Simulation summary

Crystal	Symmetry	System	Method	E$_{em}$(Mn²⁺) [eV]
Li2Cu2Mg2PH4Cl9	P1	-	a hybrid's calculation of manganese's light (HSE06 ΔSCF on r²SCAN+U's structure, scaled to measurement)	1.96
CaO$_5$Te$_2$	No. 60	-	a hybrid's calculation of manganese's light (HSE06 ΔSCF on r²SCAN+U's structure, scaled to measurement)	2.16
CuMg$_3$S$_5$Y	No. 12	-	a hybrid's calculation of manganese's light (HSE06 ΔSCF on r²SCAN+U's structure, scaled to measurement)	1.84
AsCa$_2$Ge$_2$Mg$_2$O$_{12}$Y	No. 142	ion: Mn2+, site: Mg	a hybrid's calculation of manganese's light (HSE06 ΔSCF on r²SCAN+U's structure, scaled to measurement)	1.63
AlCdF$_6$Li	No. 182	ion: Mn2+	a hybrid's calculation of manganese's light (HSE06 ΔSCF on r²SCAN+U's structure, scaled to measurement)	2.49
F$_8$In$_2$Zn$_3$	No. 12	-	a hybrid's calculation of manganese's light (HSE06 ΔSCF on r²SCAN+U's structure, scaled to measurement)	2.03
double perovskite CdO$_6$Sr$_2$W	No. 14	-	a hybrid's calculation of manganese's light (HSE06 ΔSCF on r²SCAN+U's structure, scaled to measurement)	1.8
Br$_3$InZn	No. 62	-	a hybrid's calculation of manganese's light (HSE06 ΔSCF on r²SCAN+U's structure, scaled to measurement)	1.89
CaF$_8$ZnZr	No. 82	ion: Mn2+, site: Ca	a hybrid's calculation of manganese's light (HSE06 ΔSCF on r²SCAN+U's structure, scaled to measurement)	2.56
Ca$_2$O$_{12}$P$_3$Ta	No. 70	ion: Mn2+	a hybrid's calculation of manganese's light (HSE06 ΔSCF on r²SCAN+U's structure, scaled to measurement)	2.23
BaCa$_2$O$_{12}$Te$_2$Zn$_3$	No. 142	-	a hybrid's calculation of manganese's light (HSE06 ΔSCF on r²SCAN+U's structure, scaled to measurement)	2.28
BeCaCdF$_4$O$_4$S	No. 38	-	a hybrid's calculation of manganese's light (HSE06 ΔSCF on r²SCAN+U's structure, scaled to measurement)	2.51